Calculated properties

Calculations on K₂MgP₂S₆ [P2₁/c, #14] with r2SCAN+rVV10 yield a volume per atom of 24.3 A^3/atom.
With r2SCAN meta-GGA, we obtain for Au₆Sc₂Zn [P4₂/mnm, #136] a volume per atom of 17.6 A^3/atom.
With r2SCAN meta-GGA, we obtain for NbNi₅Zn₂ [I4/mmm, #139] a volume per atom of 11.8 A^3/atom.
Calculations on Ba₃BrGaS₄ [Pnma, #62] with r2SCAN+rVV10 yield a volume per atom of 28.0 A^3/atom. In the lab, it shows a volume of 27.56 Å³/atom (153 K, diffraction).
Calculations on CoS₃V [P2₁/m, #11] with r2SCAN+rVV10 yield a volume per atom of 15.4 A^3/atom.
With r2SCAN+U, we obtain for Bi₂NiO₈Te [Cmmm, #65] a volume per atom of 13.2 A^3/atom.
Calculations on AuCoNa₂O₄ [Amm2, #38] with r2SCAN+U yield a volume per atom of 13.9 A^3/atom.
Calculations on GaIn₂Sn₃ [Cmmm, #65] with r2SCAN meta-GGA yield a volume per atom of 25.6 A^3/atom.
With r2SCAN meta-GGA, we obtain for LaIr [Pnma] a volume per atom of 24.0 A^3/atom.
Calculations on AlLaSe₂ [Pm, #6] with r2SCAN meta-GGA yield a volume per atom of 25.0 A^3/atom.
Calculations on O₆ScTiV₂ [R3, #146] with r2SCAN+U yield a volume per atom of 10.7 A^3/atom.
Calculations on CaLaPt₂ [Fm3̄m, #225] with r2SCAN meta-GGA yield a volume per atom of 22.7 A^3/atom.